Simulation summary

Compound & Space group & Case & Functional & Remark & Result & measured \\
\hline
Br3IK2 & C2/m, no. 12 & - & GGA-PBEsol & - & density 3.004 g/cm³; mean distance to the nearest neighbour 2.980 Å; lattice constant a 8.655 Å; lattice constant b 4.864 Å; lattice constant c 12.44 Å; β of the conventional cell 110.1 ° & - \\
L12 ZnPt3 & Pm-3m & - & HSE06 hybrid DFT & - & lowest optical phonon at the zone centre (negative if imaginary) 111.7 cm⁻¹ & - \\
BaBr5SbSr3 & Imm2, no. 44 & - & r2SCAN+D4 & - & mean electronic relative permittivity 3.858; long-wavelength refractive index (mean over directions) 1.964 & - \\
BaF4Mg & Cmcm, no. 63 & - & r2SCAN meta-GGA & - & volume 14.2 Å³/atom & BaF4Mg (Cmc21): volume = 14.53 Å³/atom (250 K, diffraction) \\
VZn2 & P6/mmm & on the lattice of VCu2 & r2SCAN meta-GGA & - & density of states within about 0.2 eV of the Fermi level 0.595 states/eV per atom; mean Fermi velocity 4.082 10⁵ m/s; spin polarisation near the Fermi level 35.26 %; largest spin moment on one atom 1.434 μB; Drude plasma energy (mean over directions) 5.029 eV; Drude plasma energy (in the basal plane) 3.596 eV & - \\
AlB2N3 & P-4m2 & - & GGA-PBEsol & - & volume 7.2 Å³/atom & - \\
AgAuCs4Cu2 & Pmm2, no. 25 & - & HSE06 hybrid DFT & doubtful: it relaxed to a cell whose proportions differ from the given one's by over 8% & formation energy 0.10 eV/atom & - \\
IrNiPtTi & Pmmm, no. 47 & - & DFT-LDA & - & computed band gap 0.00 eV & - \\